Calculated properties

## titanium mononitride (TiN)
rev-vdW-DF2 results
atomic volume: 9 Å³/atom
measured: volume 9.49 Å³/atom (diffraction)

## Ti<sub>2</sub>PtPdSi<sub>4</sub> (space group Pm)
PET-MAD-S 1.6 (machine-learned potential) results
E<sub>form</sub>: -0.5 eV/atom

## 1T-titanium(IV) selenide, P = 3 GPa
r2SCAN+D3(BJ) results
atomic volume: 20 Å³/atom
measured: TiSe2 (P-3m1) at ambient pressure: volume 21.80 Å³/atom (diffraction)

## Ti<sub>2</sub>TaMoSe<sub>8</sub> (space group Pmm2), -1.2% (010) biaxial strain
rev-vdW-DF2 results
atomic volume: 21 Å³/atom